First-principles data

compound	space group	theory	result	lab value
orthorhombic HNaO	-	DFT-r2SCAN	magnetization M 0.00 Bohr magnetons per atom	-
BaCdSe$_{2}$	P3m1, no. 156	r²SCAN+rVV10	magnetization M 0.00 Bohr magnetons per atom	-
AsBeLi	P4/nmm, no. 129	a calculation of effective masses (r²SCAN on HSE06's structure, without spin-orbit coupling)	hole effective mass in the lightest direction 0.25 mₑ; highest hole effective mass in any crystal direction 0.81 mₑ; splitting between the top two valence bands at the VBM 0.71 eV; minimum energy separation to the next conduction band for states near the CBM 1.04 eV; minimum VB1–VB2 splitting over states near the VBM 0.00 eV; average effective mass of the heavier carrier (r2SCAN) 0.33 mₑ	-
BGaO$_{4}$Sn	Pnma, no. 62	r²SCAN+rVV10	magnetization M 0.00 Bohr magnetons per atom	-
ScRu2	P63/mmc	r²SCAN+rVV10	spin polarization of the current (negative for minority spin) 0.0 %; √⟨v_F²⟩ 3.17 10⁵ m/s; smallest unscreened plasma frequency for any polarisation direction 3.54 eV; ρλ figure of merit 10.3 10⁻¹⁶ Ω m²; resistivity–mean free path product along the most favorable axis 6.6 10⁻¹⁶ Ω m²; resistivity times electron mean free path along the axis where the product is largest 14.4 10⁻¹⁶ Ω m²	-
Au$_{2}$BaS$_{2}$	I4$_{1}$/amd, no. 141	DFT-HSE06	theoretical electronic band gap 2.46 eV	band gap = 2.49 eV
Ag3IBr2Cl2	C2/m	r²SCAN+D4	volume per atom 25.6 Å3/atom	-
Ce2N2Se	P-3m1	DFT-r2SCAN	formation energy -1.90 eV atom⁻¹	-
hexagonal BaH$_{2}$	P6$_{3}$/mmc, no. 194	HSE06+D3	theoretical minimum direct energy gap 2.69 eV; calculated density 4.21 g cm⁻³; E$_{hull}$ (compound itself excluded from the hull) 148 meV atom⁻¹	BaH2 (Pnma): density = 4.16 g/cm³
YAu2Si2	I4/mmm	DFT-PBEsol	volume per atom 18.0 Å3/atom	-
Os$_{2}$PrSi$_{2}$	I4/mmm, no. 139	DFT-r2SCAN	volume per atom 17.6 Å3/atom	volume = 17.20 Å³/atom (diffraction)
Al2SnO(BO3)2	R-3	DFT-HSE06	theoretical electronic band gap 5.07 eV	-